compound; symmetry; system; theory; atomic volume [Å^3/atom]; lab value
PdIr; P-3m1; -; DFT (LDA); 14.0; -
InCuO; P-42m; -; MACE-MPA-0 (machine-learned potential); 17.9; -
Sr3In; Fm-3m; -; PET-OMAD-S (machine-learned potential); 38.1; -
forsterite (Mg₂SiO₄); Pnma; -0.75% uniaxial strain along [100]; DFT (r2SCAN); 10.2; unstrained Mg2SiO4 (Pnma): volume 10.37 Å³/atom (298 K, diffraction)